Calculated properties

crystal  symmetry  case  theory  remark  net magnetic moment μ [Bohr magnetons per atom]  expt.
NiBr2  R-3m  -  r²SCAN+rVV10  -  0.00  -
NiMo  P4/mmm  on the lattice of NiFe  DFT-PBE  -  0.00  -
MnRuCo₂Si₂  P3̄m1, #164  -  DFT (LDA)  -  0.81  -
Ruddlesden–Popper Sr₃Co₂O₅Cl₂  -  (001) plane strained biaxially by +2%, remaining dimensions unchanged  DFT-PBEsol  doubtful  0.33  -
Sr₂GeMnO₆  P3̄m1, #164  fixed Sr₂PbMnO₆ cell  DFT-PBE  -  0.30  -
WCrSb₂Cl₂  P6̄m2, #187  -  LDA (VWN)  -  0.67  -
hexagonal Laves phase NbFe₂  -  (0001) plane strained biaxially by -4.5%, remaining dimensions unchanged  TPSS  doubtful  0.15  -
TiV₃O₆  R3, #146  -  DFT (r2SCAN)  -  0.15  -
cubic lanthanum orthochromite  -  -  optB86b-vdW  not the ground state  0.60  -
AuCuFe2Sb2  P-4m2  -  DFT-PBE  -  0.71  -
Ba2LaNi3O7  Pmmm  -  DFT (r2SCAN)  -  0.38  -
PbRu₂SnO₆  P4/mmm, #123  -  rVV10  doubtful  0.35  -
VSSe  -  two-dimensional structure  hybrid DFT (HSE06)  -  0.33  -
FeB  Pnma  spins alternating (010) planes  DFT-PBEsol  -  0.00  FeB (FeB type, Pnma): saturation moment per atom = 0.56 μB (bulk magnetic measurements)
Ba3Mn2WO9  P63/mmc  -  PBE+U  -  0.53  -
FeCo₃PdNi₃  P4̄m2, #115  -  DFT-PBEsol  -  1.22  -
spinel mercury thiochromite  -  -  DFT (r2SCAN)  -  0.86  saturation moment per atom = 0.8571 μB (2 K, SQUID magnetometry)
Eu2STe  P4/mmm  -  HSEsol  -  3.50  -
Hf₁₀CrSb₅  I422, #97  -  DFT-PBE  -  0.02  -
L12 PtNi₃  Pm3̄m, #221  -  MS2  -  0.69  saturation moment per atom = 0.38 μB (Cu3Au type (L1_2), ordered, annealed, ordered; extrapolated to 0 K)
Fe₂PtNi₅  P4/mmm, #123  uniaxial strain ∥ [001]: +1%  DFT-PBEsol  -  1.17  -
MnCoPt₃Pd₃  P4̄m2, #115  uniaxial strain ∥ [001]: -3.6%  revTPSS  -  0.95  -
MnP-type iron(III) phosphide  -  biaxially strained by -2% in the (010) plane  DFT-PBE  -  0.00  -
titanium(II) chloride (TiCl₂)  P3̄m1, #164  under 0.5 GPa pressure  PBE+D3(BJ)  doubtful  0.05  -